DFT results

Mo2Si in I4/mcm, No. 140 by r2SCAN → adsorption energy of H by r2SCAN -0.68 eV, adsorption energy of OH by r2SCAN -1.163 eV, adsorption energy of H less that of OH by r2SCAN 0.48 eV
La4OsSi5O18 in P1, No. 1 by r2SCAN → density 4.72 g/cm³, energy above competing phases 143 meV/atom, cohesive energy 6.55 eV/atom
MgInGaS4 in P4_122, No. 91 by r²SCAN+rVV10 → energy of formation -1.04 eV per atom
SrAg2Sn2(101) surface in I4/mmm, No. 139 by r2SCAN → work function 3.28 eV
ordered MgTe0.5S0.5 in I-42d, No. 122 by r²SCAN+rVV10 → density 3.16 g/cm³, energy above competing phases 55 meV/atom, cohesive energy 3.61 eV/atom
Cu2ZnSiS4 in Pc, No. 7 by DD-r²SCANH with spin-orbit coupling → calculated band gap 3.31 eV [experimental value: Cu2ZnSiS4 (α, orthorhombic): band gap 3.04 eV]
Ru2MoAl(221) surface in Fm-3m, No. 225 by r2SCAN → work function 4.52 eV
Mg3Ir2In2 in P6_3/mmc, No. 194, neutral Mg vacancy, Mg-rich growth conditions by r2SCAN → defect formation energy 1.81 eV
wulfenite (PbMoO4), (123) surface plane by r2SCAN → surface energy 0.33 J/m²
HfPd3 in Pm-3m, No. 221 by r2SCAN → energy of formation -0.86 eV per atom [experimental value: HfPd3 (P63/mmc): formation enthalpy -354 kJ/mol]
Bi17Sc6SbO36 in P1 by HSEsol → net moment 0.00 μB per atom
Tl2SnSb in P4mm by r2SCAN → shear modulus 14 GPa, Young's modulus 37 GPa
Ni21Sn2P6 in Fm-3m, No. 225 by r2SCAN → energy of formation -0.40 eV per atom
Ag2HgSnTe4 in I-42m, No. 121 by r²SCAN+rVV10 (remark: with most of the surface rearranged) → share of the equilibrium shape on {001} 23.2 %
TlY3N2(10-12) surface in P6_3/mmc, No. 194 by r2SCAN → surface energy 1.23 J/m²
BiGa24Al7N32 in P1, No. 1 by r²SCANh → energy of formation -0.81 eV per atom
Tb3Co2Ge4 in C2/m, (001) surface by r2SCAN → surface energy 1.20 J/m²
L21 Fe2VSi(110) surface by RPBE → adsorption energy of H by RPBE -0.73 eV, adsorption energy of S by RPBE -2.51 eV, adsorption energy of H less that of S by RPBE 1.78 eV
Cu7PS6 in P213 by r2SCAN (remark: no self-trapped carrier was found) → hole self-trapping energy 0.00 eV
Sr32V7WN32 in P1, No. 1 by r2SCAN → largest atomic moment 0.03 μB, magnetisation 0.01 T
PbSnTe2 in P4/mmm, No. 123, interstitial O atom by a hydrogen-like model (on r²SCAN+rVV10's band mass) (remark: a hydrogen-like estimate) → defect's acceptor level, above the valence-band top 0.00 eV, defect's deepest level, from the nearer band edge 0.00 eV
Zn3In2Te6 in R3 by the study of doping limits (r²SCAN+rVV10, against HSE06's band edges) → n-type doping limit below the conduction-band bottom 0.48 eV, p-type doping limit above the valence-band top 0.46 eV
CaBiO3(10-1) surface in P2_1/c, No. 14 by r²SCAN+rVV10 → surface energy 1.04 J/m²
Al2Se3 in Cc, No. 9 by r2SCAN → electrons' distance to the next band at their edge 0.53 eV, holes' least distance to the next band, among the states near their edge 0.59 eV, hole mass in the lightest direction 0.60 mₑ, hole mass in the heaviest direction 5.05 mₑ, distance from the holes' edge to the other spin's 0.00 eV, holes' distance to the next band at their edge 0.91 eV
Y3Ni4As4 in Immm, No. 71 by r2SCAN → energy of formation -1.03 eV per atom
CuRhSnS4 in P4_122, No. 91 by HSE06 → calculated band gap 2.01 eV
MgZn2O3 in Cmc2_1, No. 36 by HSE06 → calculated band gap 3.43 eV [experimental value: MgZn2O3 (alloy, P63mc): band gap 3.99 eV (film, optical transmission)]
BaPd3Au2 in Cmmm, No. 65 by r2SCAN → density 11.58 g/cm³, energy above competing phases 5 meV/atom, cohesive energy 4.05 eV/atom, states at Fermi level 0.41 per eV per atom
NdPd2Si in Pnma, (211) surface by r2SCAN → work function 3.72 eV
BaZnO2 in P3121 by HSE06 → calculated least direct gap 3.96 eV, calculated band gap with spin-orbit coupling 3.93 eV
CdP4 in P2_1/c, No. 14 by HSE06 with spin-orbit coupling where it matters, averaged at 300 K, over all directions → mean hole mass in HSE06 0.27 mₑ
CNSOF5 in Pnma, (201) surface by r²SCAN+rVV10 → surface energy 0.15 J/m²